First-principles data

Sb2SeTe2, sheet, +3% uniaxial strain along a shortest lattice vector by HSE06@PBE => calculated energy band gap 0.83 eV
Zn3TeO6 [R3] by PBEsol => calculated energy band gap 1.16 eV
GaAl2B3N6 [P-6m2] by r2SCAN => calculated energy band gap 1.25 eV
Cu3MgS2Se2 [P3m1] by PBEsol => calculated energy band gap 0.00 eV
Zn2MgO3 [P3m1], +2.4% biaxial strain in the (0001) plane by GLLB-SC => calculated energy band gap 3.02 eV; vs observed: Zn2MgO3 (alloy, P63mc): band gap 3.99 eV (film, optical transmission)
K3ClBr2 [P3m1], P3m1 order with 12% unlike pairs by HSE06@PBE => calculated energy band gap 5.51 eV
ordered In0.75Ga0.25P0.5As0.5 [P-4m2] by r²SCAN+D4 => calculated energy band gap 0.41 eV
InF3 [Pm-3m], -3% biaxial strain in the (110) plane, other dimensions held by HSE06@PBE => calculated energy band gap 6.13 eV; vs observed: unstrained InF3 (R-3c): band gap 8.2 eV
ordered Sn0.2Si0.8C [R3m], +3.6% biaxial strain in the (11-20) plane by mBJ => calculated energy band gap 1.12 eV
CdSiO3 [C2/m], at 6 GPa by PBE0@PBE => calculated energy band gap 4.08 eV; vs observed: CdSiO3 (P21/c) at ambient pressure: band gap 5.1 eV (powder, 10 K, synchrotron UV-VUV luminescence excitation edge)
GaInO3 [C2/m] by HSE06@PBE => calculated energy band gap 3.10 eV; vs observed: band gap 3.3 eV (β-Ga2O3 type, approximate)
ScLuAl2O6 [I-42m] by LDA => calculated energy band gap 2.97 eV
TiCu2SrSe4 [Ama2] by PBE => calculated energy band gap 0.76 eV
Si2N2O [Cmc21], +1% uniaxial strain along [001] by HSE06@PBE => calculated energy band gap 6.43 eV
Hf2PbBaO6 [P4/mmm] by PBE0@PBE => calculated energy band gap 5.47 eV
HfGeSi2O8 [Imm2], -2% biaxial strain in the (001) plane by HSE06@PBE => calculated energy band gap 4.69 eV